Computed values

When CdZnTeSe in R3m is calculated with GGA-PBEsol, the mean atomic volume is 28 Å³ per atom.
We ran PET-OMat-S (machine-learned potential) on Fe2TmSiGe in I4mm, No. 107 (1/1 superlattice) and found that its mean atomic volume is 15 Å³ per atom.
We ran r2SCAN meta-GGA on Nb in Im-3m and found that its mean atomic volume is 18 Å³ per atom. When Nb (Im-3m) is measured, the volume is 18.56 Å³/atom (diffraction).
When VTiO4 in P-42_1m, No. 113 (2/2 superlattice) is calculated with GGA-PBEsol, the mean atomic volume is 10 Å³ per atom.
When NiCoFePd in Pmmm, No. 47 is calculated with EAM (force field), the mean atomic volume is 12 Å³ per atom.
When SnTiO4 in Cmmm, No. 65 (3/3 superlattice) is calculated with GGA-PBEsol, the mean atomic volume is 11 Å³ per atom.
We ran MACE-MPA-0 (machine-learned potential) on HfGeSi2O8 in Imm2 (1 + 1 superlattice) and found that its mean atomic volume is 10 Å³ per atom.
When ThNBr in P4/nmm, No. 129 is calculated with r²SCAN+SOC, the mean atomic volume is 23 Å³ per atom.
When ZrHfCN in P3m1, No. 156 (4/4 superlattice) is calculated with PET-MAD-S 1.6 (machine-learned potential), the mean atomic volume is 12 Å³ per atom.
When delta-HfN is calculated with GGA-PBE, the mean atomic volume is 12 Å³ per atom. Experimentally, HfN (Fm-3m) has a volume of 11.53 Å³/atom (diffraction).
We ran PET-MAD-S 1.6 (machine-learned potential) on ordered Cd0.75Zn0.25S0.5Te0.5 in Pm, No. 6 and found that its mean atomic volume is 28 Å³ per atom.
We ran GGA-PBEsol on Ni2RuPtSi4 in Pm, No. 6 and found that its mean atomic volume is 13 Å³ per atom.
We ran GGA-PBEsol on PbTiN2 in Ima2 and found that its mean atomic volume is 16 Å³ per atom.
We ran r2SCAN meta-GGA on rock-salt LiBr in Fm-3m, No. 225 and found that its mean atomic volume is 21 Å³ per atom. Experimentally, LiBr (Fm-3m) has a volume of 20.81 Å³/atom (diffraction).
When VTiCN in P4/mmm, No. 123 is calculated with GFN1-xTB (tight binding), the mean atomic volume is 9 Å³ per atom.
When NbWTa2S3Te3Se2 in P3m1 (2 + 2 superlattice) is calculated with rVV10, the mean atomic volume is 23 Å³ per atom.
When Sc2CsCAs in P4mm, No. 99 is calculated with PET-OMAD-S (machine-learned potential), the mean atomic volume is 28 Å³ per atom.
We ran MACE-MPA-0 (machine-learned potential) on SnIn in P3m1, No. 156 (4/4 superlattice) and found that its mean atomic volume is 27 Å³ per atom.
We ran GGA-PBE on ordered Cs0.5Rb0.5SnBr3 in P4/mmm, No. 123 (1/1 superlattice) and found that its mean atomic volume is 40 Å³ per atom.
We ran SevenNet-0 (machine-learned potential) on BTaO4 in I41/amd and found that its mean atomic volume is 9 Å³ per atom. As measured, it has a volume of 8.82 Å³/atom (diffraction).
We ran GGA-PBEsol on TaNbCN in Pmm2 (1 + 1 superlattice) and found that its mean atomic volume is 11 Å³ per atom.
When CuCoNiGe2 in Pm (4 + 4 superlattice) is calculated with GGA-PBE, the mean atomic volume is 13 Å³ per atom.
We ran GGA-PBE on HgZnMn6CN in P4/mmm, No. 123 (2/2 superlattice) and found that its mean atomic volume is 12 Å³ per atom.
We ran r2SCAN meta-GGA on NiSn in P63/mmc and found that its mean atomic volume is 17 Å³ per atom. Experimentally, it has a volume of 18.18 Å³/atom (diffraction).
We ran GGA-PBEsol on ZnGaSb in F-43m, No. 216 and found that its mean atomic volume is 23 Å³ per atom.
When ordered Hf0.5Zr0.5CrCN in P3m1, No. 156 (1/1 superlattice) is calculated with MACE-MPA-0 (machine-learned potential) (remark: not the ground state), the mean atomic volume is 11 Å³ per atom.
When YLaO3 in P-3m1, No. 164 (2/2 superlattice) is calculated with GGA-PBE, the mean atomic volume is 15 Å³ per atom.
When MoNbS4 in Cm, No. 8 is calculated with GFN1-xTB (tight binding) (remark: doubtful: it relaxed to a cell whose proportions differ from the given one's by over 8%), the mean atomic volume is 16 Å³ per atom.
When Ni4PdFeMn2 in P-4m2, No. 115 (2/2 superlattice) is calculated with MACE-MPA-0 (machine-learned potential), the mean atomic volume is 12 Å³ per atom.
We ran GGA-PBEsol on PdIr in Pmmm, No. 47 (3/3 superlattice) and found that its mean atomic volume is 14 Å³ per atom.
We ran GGA-PBE on Sn4TeSSe2 in P4/mmm (3 + 3 superlattice) (remark: doubtful: differences from other cells or methods may come from unequal k-meshes, smearings or other settings) and found that its mean atomic volume is 28 Å³ per atom.
When MoWRu4Co2 in P-6m2 (1 + 1 superlattice) is calculated with MACE-MPA-0 (machine-learned potential), the mean atomic volume is 14 Å³ per atom.